DFT results

## orthorhombic BaSrZr₂O₆ (Amm2, #38)
GGA-PBEsol results
density: 5.808 g/cm³
mean distance to the nearest neighbour: 2.207 Å
lattice constant a: 8.308 Å
lattice constant b: 5.877 Å
lattice constant c: 5.895 Å
mean distance from the Zr site to its 6 nearest neighbours: 2.081 Å

## CaPb3I8, sheet, +0.75% biaxial strain in its plane
r²SCAN+rVV10 results
energy relative to the unstrained cell: 0.463 meV/atom
mean in-plane stress, positive in tension: 0.163 N/m

## tetragonal Ti₂CoCu (P4/mmm, #123)
GGA-PBEsol results
volume: 13.3 Å³/atom

## Sr2RuBiO6 (P4/mmm), on the lattice of Sr2RuNbO6
GGA-PBE results
net magnetic moment: 0.17 μB/atom

## trigonal RuCoNi (P3m1, #156), +2% (0001) biaxial strain
GGA-PBE results
computed band gap: 0.00 eV

## tetragonal Cr₂HfCN₂ (I4/mmm, #139)
SCAN results
remark: not the ground state
net magnetic moment: 0.96 μB/atom

## cubic Fe₃C₄ (Fd3̄m, #227)
GGA-PBEsol results
net magnetic moment: 0.41 μB/atom

## orthorhombic Y₃In₄AlN₈ (C222, #21)
GGA-PBEsol results
computed smallest direct gap: 0.901 eV

## Sn4Se5S3 (Cm), +1.5% uniaxial strain along [001]
MACE-MPA-0+D3(BJ) (machine-learned potential) results
energy relative to the unstrained cell: 0.427 meV/atom
uniaxial stress, positive in tension: 0.368 GPa

## hexagonal NaNbS₂ (P6₃/mmc, #194), +1.5% (101̄0) biaxial strain
GGA-PBE results
lattice constant c: 14.48 Å
density: 4.049 g/cm³
mean distance to the nearest neighbour: 2.596 Å
shortest distance from S to its first shell of neighbours: 2.509 Å
longest distance from S to its first shell of neighbours: 2.526 Å
strain normal to the (10-10) plane: -0.746 %
observed: unstrained NaNbS2 (P63/mmc): a = 3.366, c = 14.52 Å (diffraction)

## orthorhombic KAuS (Cmcm, #63)
GW (G0W0 from PBE) results
computed band gap: 3.21 eV

## MnFeCo6 (Fm-3m)
MEAM (force field) results
shear modulus (Hill average): 79.42 GPa
Young's modulus (Hill average): 210.7 GPa
elastic constant C11: 272.1 GPa
elastic constant C12: 166.7 GPa
elastic constant C44: 104.6 GPa
Poisson's ratio (Hill average): 0.326

## trigonal Cd₃Hg₃Be₅ZnS₁₂ (P31m, #157), -1.5% (0001) biaxial strain
GLLB-SC results
mean electron effective mass: 0.23 m_e

## rhombohedral NaAsF6 (R-3)
DFT-LDA results
computed band gap: 4.50 eV

## tetragonal Mn₆IrNiN₂ (P4/mmm, #123)
DFT-LDA results
computed band gap: 0.00 eV

## hexagonal CoCu (P6̄m2, #187), under uniaxial strain of +1% in the [112̄0] direction
GGA-PBEsol results
density of states within about 0.2 eV of the Fermi level: 1.042 states/eV per atom
mean Fermi velocity: 3.070 10⁵ m/s
spin polarisation near the Fermi level: -65.79 %
largest spin moment on one atom: 1.565 μB
energy relative to the unstrained cell: 0.679 meV/atom

## hexagonal Cr₂CN (P6̄m2, #187)
GGA-PBEsol results
lattice constant a: 2.667 Å
lattice constant c: 10.31 Å
density: 6.798 g/cm³
mean distance to the nearest neighbour: 2.004 Å
shortest distance from Cr to its first shell of neighbours: 1.989 Å
longest distance from Cr to its first shell of neighbours: 2.018 Å

## rock-salt indium(III) nitride (Fm3̄m, #225)
revTPSS results
longitudinal speed of sound in a polycrystal: 6.153 km/s
transverse speed of sound in a polycrystal: 3.529 km/s
elastic Debye temperature: 499.1 K
observed: InN (P63mc): Debye temperature = 660 K (298 K)

## rhombohedral Zr₅Al₂C₃ (R3̄m, #166), +0.5% (0001) biaxial strain
PET-MAD-S 1.6 (machine-learned potential) results
energy relative to the unstrained cell: 0.836 meV/atom
mean in-plane stress, positive in tension: 1.575 GPa

## orthorhombic Hf₃ZrO₈ (Pmm2, #25), under uniaxial strain of +1% in the [001] direction
GGA-PBEsol results
computed smallest direct gap: 4.472 eV

## h-boron nitride (P6₃/mmc, #194), +3% (0001) biaxial strain
rev-vdW-DF2 results
computed smallest direct gap: 3.324 eV
observed: BN (hexagonal (h-BN), P63/mmc): smallest direct gap = 6.4 eV (film, 300 K, photocurrent spectroscopy)

## hexagonal Pt₂Si (diplatinum silicide) (P6̄2m, #189), +2.4% (0001) biaxial strain
GGA-PBEsol results
strain normal to the (0001) plane: -3.721 %

## monoclinic SrVF₇ (P2₁/m, #11)
PBE+U results
largest spin moment on one atom: 0.000 μB

## brannerite-type zinc metavanadate
GGA-PBEsol results
volume: 10.8 Å³/atom
observed: ZnV2O6 (C2): volume = 11.07 Å³/atom (diffraction)

## trigonal In₂SeS (P3m1, #156), P3m1 ordering, 33% unlike pairs
PBE+D3(BJ) results
formation energy: -0.52 eV/atom

## monoclinic BiInTa₂Se₈ (P2, #3)
PBE+D3(BJ) results
formation energy: -0.52 eV/atom

## Nb2Si3C5 (R3m), +1% uniaxial strain along [0001]
PET-OMAD-S (machine-learned potential) results
volume: 11.9 Å³/atom

## orthorhombic PbSn₃Ge₄ (Amm2, #38)
GGA-PBE results
computed band gap: 0.00 eV

## R-phase BFO
GGA-PBE results
remark: without LO-TO splitting
highest zone-center phonon frequency: 546 cm-1
observed: highest zone-centre phonon = 525 cm⁻¹ (rhombohedral R3c, bulk sample, E mode, Raman spectroscopy)

## Zr2Rh2BiSb (R3m), +0.5% uniaxial strain along [0001]
MACE-MPA-0 (machine-learned potential) results
energy relative to the unstrained cell: 0.286 meV/atom
uniaxial stress, positive in tension: 0.846 GPa

## cubic K₂MoAgBr₆ (Fm3̄m, #225)
GGA-PBEsol results
net magnetic moment: 0.30 μB/atom

## monoclinic SbGaSe₂Te (C2/m, #12)
DFT-LDA results
density of states within about 0.2 eV of the Fermi level: 0.308 states/eV per atom